compound  symmetry  system  theory  remark  result  measured
intermetallic Mg2YNi  -  (001)-cut slab, about 12 Å thick (on the ordered crystal's own axes), with Cd for the outermost Mg  DFT-r2SCAN  -  density of states within about 0.2 eV of the Fermi level 0.539 states/eV per atom  -
cesium rubidium cadmium fluoride CsRb2CdF5  #71  -  SevenNet-l3i5 (machine-learned potential)  -  energy of formation -2.60 eV/atom  -
intermetallic LiZrRhPb  #216  -  rMS-RPBEl  doubtful  hole mass (harmonic mean over directions) 0.886 m_e  -
Sr2PdAg  P21/m  neutral O interstitial, 32-atom cell  DFT-HSE06  -  density of states within about 0.4 eV of the Fermi level 0.372 states/eV per atom  -
Cd2ZnS2Te  #156  -  PET-OMAD-S+D3(BJ) (machine-learned potential)  -  shear modulus (Hill average) 15.78 GPa; Young's modulus (Hill average) 43.38 GPa; elastic constant C11 79.30 GPa; elastic constant C12 43.06 GPa; elastic constant C13 42.94 GPa; elastic constant C33 107.8 GPa  -
zirconium nickel silicide ZrNi2Si2  #69  -  SG4  -  calculated band gap 0.00 eV  -
TiTaPtAl3  Amm2  (010) surface, 11.6 Å film  DFT-HSE06  -  density of states within about 0.2 eV of the Fermi level 0.388 states/eV per atom  -
beta-BiFeO3 (100)  #62  5.5 Å film  DFT-HSE06  not the ground state  surface energy 0.51 J/m2  -
TiSnS3Se  Pm  sheet, 1 layer  r2SCAN+D3(BJ)  doubtful  ionization energy 6.29 eV  -
intermetallic LaPt4CuGa2 (11-20)  #166  4.2 Å film  DFT-HSE06  -  calculated band gap 0.00 eV  -
ordered Ta0.5Nb1.5O5  #6  -  DFT-r2SCAN  -  energy of formation -2.89 eV/atom  -
ordered Zr0.25Ti0.75N  #139  O dopant on a N site (next to 4 Ti and 2 Zr), 1 in 16  DFT-HSE06  doubtful: the cell isn't fully relaxed  density of states within about 0.4 eV of the Fermi level 0.328 states/eV per atom  -
HfSnS2Te2  #156  neutral S monovacancy (next to 3 Hf), 24-atom cell, from the pure elements  optB88-vdW  -  defect formation energy 4.72 eV  -
ordered Ge0.2Si0.8C  #5  -  DFT (LDA)  -  calculated widest gap near the Fermi level 0.804 eV; calculated gap between filled and empty levels 0.804 eV  -
1T-PtS2  -  Nb dopant on a Pt site, 1 in 9  DFT-r2SCAN  -  calculated widest gap near the Fermi level 0.564 eV; calculated gap between filled and empty levels 0.052 eV  undoped PtS2 (P-3m1): band gap = 0.7 eV (powder, quoted from Hulliger)
Mg2ZnAs2  P3m1  In substituting for Zn, 1 in 6  WC  -  calculated widest gap near the Fermi level 0.345 eV; calculated gap between filled and empty levels 0.000 eV  -
barium titanium oxide BaTiO3  #20  Co dopant on a Ti site (site 1 of 2), 1 in 6  DFT-PBEsol  -  net spin moment of the cell 1 μB; largest spin moment on one atom 0.744 μB  -
Ba3CaRu2O8Cl  #1  far pair  DFT-PBEsol  -  density of states within about 0.4 eV of the Fermi level 0.580 states/eV per atom; interaction energy of the pair (negative for attraction) -0.131 eV  -
barium titanium oxide Ba6TiO8  #225  -  HSE06+BSE  -  refractive index at 589 nm with excitons 2.103  -
RbZn2BO3Br2  #155  Cl dopant on a Br site, 1 in 8  DFT-r2SCAN  -  substitution energy -0.35 eV  -
titanium sulfide TiS2  #160  isolated sheet, 1 layer  r2SCAN+D3(BJ)  -  ionization energy 7.06 eV  -
intermetallic Pd2AuCuSn4  -  (10-10)-cut slab, about 11 Å thick, with Sb for the outermost Sn  DFT-PBEsol  -  mean distance to the nearest neighbour 2.648 Å; height between the outermost atoms 9.208 Å; distance from a replaced site to the nearest atom of the rest of the film 2.610 Å  -
hafnium tantalum carbide Hf2Ta2C3  #160  neutral Ta monovacancy (3-fold site), 28-atom cell  AM05  doubtful: the average over energy may be far from the value at the Fermi level itself, and can even change the other way  density of states within about 0.4 eV of the Fermi level 0.381 states/eV per atom  -
molybdenum cobalt silicide MoCoSi  #62  -  AM05  doubtful: it includes the strain energy of another functional's geometry  energy of formation -0.58 eV/atom  -